Crystal & Space group & Case & Functional & Remark & Result & experiment \\
\hline
Al$_2$Ru$_3$Ti(1 1 0) slab & P4/mmm & film 8.5 angstroms in thickness & r2SCAN & - & specific surface energy 2.5 J m⁻² & - \\
β′-MoO$_3$ & P2$_1$/c & - & vdW-DF2 & doubtful: it includes the strain energy of another functional's geometry & ΔE$_f$ -2.2 eV/atom & MoO3 (Pnma): formation enthalpy = -180 kcal/mol, or -1.95 eV/atom \\
WPd3 & - & (100) film, about 9 Å thick ({0001} on the underlying hexagonal axes), with Pt for the outermost Pd & PBEsol & - & mean density of states in a window of roughly ±0.2 eV centred on E$_F$ 0.691 states/eV per atom & - \\
Al$_5$Co$_3$Ru$_2$ & P4/mmm & neutral missing cobalt atom (V$_{\mathrm{Co}}$) (14-fold site), periodic cell with 40 atoms & r2SCAN & - & mean density of states in a window of roughly ±0.4 eV centred on E$_F$ 0.473 states/eV per atom & - \\
AsGa$_2$InSb$_2$ & Pm & neutral missing gallium atom (V$_{\mathrm{Ga}}$) (site 1 of 4), periodic cell with 24 atoms & BEEF-vdW & - & computed energy gap between occupied and unoccupied states 0.000 eV & - \\
GaY4AsS2 & P2/m, monoclinic & - & mBEEF & - & mean density of states in a window of roughly ±0.4 eV centred on E$_F$ 0.279 states/eV per atom & - \\
alpha-Cl$_9$Cs$_3$Sb$_2$ & P$\bar{3}$m1 & cadmium at the antimony position (Cd$_{\mathrm{Sb}}$), 16.7% Cd substitution & HSE06 & doubtful: the k-mesh, or the interpolation on it, may be too coarse & computed width of the largest electronic gap close to E$_F$ 3.120 eV & undoped Cl9Cs3Sb2 (P-3m1): optical gap = 2.86 eV (295 K, UV-vis absorption) \\
UFeAs2 & P4/nmm & - & PBEsol & - & unit cell dimension a 3.929 Å; lattice parameter c 8.596 Å; calculated density 11.10 g cm⁻³; average distance from each atom to its closest neighbor 2.605 Å; minimum nearest-neighbour distance 2.387 Å & - \\
In$_3$PSb$_2$(11$\bar{2}$0) slab & P$\bar{3}$m1 & film 6.0 angstroms in thickness & HISS & doubtful: it includes the strain energy of another functional's geometry & specific surface energy 0.6 J m⁻² & - \\
Zr4AuGaN2 & P-6m2 & neutral Ga vacancy, 32-atom cell, from the pure elements & r2SCAN+SOC & doubtful: it includes the strain energy of another functional's geometry & formation enthalpy 3.0 eV & - \\
Hg5ZnS3Se3 & P3m1 & Sb substituting for Se (site 1 of 3), 1 in 9 & MACE-MPA-0+D3(BJ) (machine-learned potential) & - & energy of substitution 1.1 eV & - \\
CoIr$_4$ & C2/m & neutral missing iridium atom (V$_{\mathrm{Ir}}$), 30-atom simulation cell, Co-rich chemical potentials & PBEsol & doubtful: it relaxed to a cell whose proportions differ from the given one's by over 8% & formation enthalpy 2.2 eV & - \\
Hf3CSb & Cmcm & (100) surface, 7.0 Å film & r2SCAN & - & specific surface energy 2.1 J m⁻² & - \\
GeO$_4$Ti(1 1 0) slab & C2/m & film 10.5 angstroms in thickness & rigid-ion Morse (force field) & - & specific surface energy 1.5 J m⁻² & - \\
As$_3$CuGe$_2$(1 0 0) slab & Imm2 & film 5.9 angstroms in thickness & HSE06 & - & work function φ 5.2 eV & - \\
AlBa$_2$Pt$_2$(10$\bar{1}$0) slab & R$\bar{3}$m & film 3.8 angstroms in thickness & SCAN+rVV10 & doubtful: it includes the strain energy of another functional's geometry & specific surface energy 0.6 J m⁻² & - \\